DFT results

ordered HfS1.5Se0.5 in P3m1; vdW-DF-C09 (remark: doubtful); near-Fermi-level density of states (DOS, window half-width ≈ 0.2 eV) 0.139 states/eV per atom
BiTaSe4, atomically thin sheet, +1% in-plane uniaxial strain perpendicular to the shortest lattice vector; DFT (PBEsol); near-Fermi-level density of states (DOS, window half-width ≈ 0.2 eV) 0.281 states/eV per atom; E(ε) − E(0) 0.591 meV atom⁻¹; in-plane uniaxial stress (+ tensile, − compressive) 0.584 N/m
LaPb3 in Pm-3m; DFT (PBEsol); bulk modulus 56 GPa
WHfTe4 in P3m1, under 6 GPa pressure; optB86b-vdW; near-Fermi-level density of states (DOS, window half-width ≈ 0.2 eV) 0.377 states/eV per atom
SrNi2B2O7 in C2; PBE+U; atomic volume 14.9 A^3/atom
MgZn7Te8 in Pm, +1.6% uniaxial strain along [100]; DFT (PBEsol); maximum first-shell Mg–neighbour separation r_max 2.767 angstrom; mean transverse normal strain -0.453 %
SrCuMnF7 in C2; PBE+U; unit-cell edge length a 10.37 angstrom; b-axis length 9.306 angstrom; length of lattice vector c 6.054 angstrom; conventional unit-cell parameter β 114.3 degrees
Sc3AlN4 in R-3m, -1% uniaxial strain along [11-20]; DFT (PBEsol); atomic volume 10.4 A^3/atom
BiSb3Te6, atomically thin sheet, biaxial strain ε∥ = +2%; PET-OMat-S (machine-learned potential); E(ε) − E(0) 5.338 meV atom⁻¹; average in-plane stress σ2D (+ tensile, − compressive) 1.233 N/m
Ge4SSe2Te in Pm; rVV10; unit-cell edge length a 4.569 angstrom; b-axis length 3.977 angstrom; length of lattice vector c 11.35 angstrom; theoretical density 4.898 g/cm³; nearest-neighbor distance averaged over all atoms 2.584 angstrom; conventional unit-cell parameter β 90.64 degrees
Zn6S4TeSe in R3; PBE+D3; electron effective mass m* 0.16 m_e
Bi5SbTe6 in P3m1; GFN1-xTB (tight binding); atomic volume 30.3 A^3/atom
BaZnF4 in Cmc2_1, +0.5% [100] uniaxial strain; HSE06@PBE; calculated minimum direct band gap 7.139 eV
1T-HfSe2 in P-3m1; PBE+D3(BJ); elastic stiffness constant C33 46.32 GPa; elastic stiffness constant C44 14.32 GPa; Poisson's ratio (Voigt–Reuss–Hill average) 0.204
Rb3CrH6 in I4/mmm; DFT (PBEsol); max. atomic spin moment ms 2.820 μ_B
GeBi3SbTe7 in P3m1; optB88-vdW; hole effective mass (harmonic mean over directions) 0.097 m_e
ScBi2TiO6 in R3; SevenNet-l3i5 (machine-learned potential); elastic stiffness constant C44 31.57 GPa; Poisson's ratio (Voigt–Reuss–Hill average) 0.259; polycrystalline longitudinal elastic wave velocity vl 3.560 km s⁻¹; transverse acoustic velocity vT in polycrystalline form 2.030 km s⁻¹; θD^el 282.8 K
InBi in P4/nmm, +2.4% uniaxial strain along [001]; PBE+D3(BJ); atomic volume 30.0 A^3/atom [lab value: unstrained InBi (P4/nmm): volume 29.88 Å³/atom (diffraction)]
akimotoite (MgSiO3) in R-3, -2% uniaxial strain along [0001]; DFT (PBE); calculated band gap 6.21 eV [lab value: unstrained MgSiO3 (enstatite, Pbca): band gap 8.8 eV (300 K, normal-incidence specular reflectance)]
GeSi5 in P3m1; DFT (r2SCAN); unit-cell edge length a 3.871 angstrom; length of lattice vector c 9.479 angstrom; theoretical density 2.877 g/cm³; nearest-neighbor distance averaged over all atoms 2.360 angstrom
MgZn4Se3Te2 in R3m; PBE+D4; hole effective mass (harmonic mean over directions) 0.248 m_e
Sr2Mn2Zn5F18 in P-1; DFT (r2SCAN); total magnetic moment per atom 0.37 Bohr magnetons per atom
ZrTiPtSe6 in R3; PW91; calculated minimum direct band gap 0.518 eV
Sc2YN3 in P-3m1; MACE-MPA-0 (machine-learned potential); elastic stiffness constant C44 145.5 GPa; Poisson's ratio (Voigt–Reuss–Hill average) 0.191; polycrystalline longitudinal elastic wave velocity vl 8.878 km s⁻¹; transverse acoustic velocity vT in polycrystalline form 5.488 km s⁻¹; θD^el 773.8 K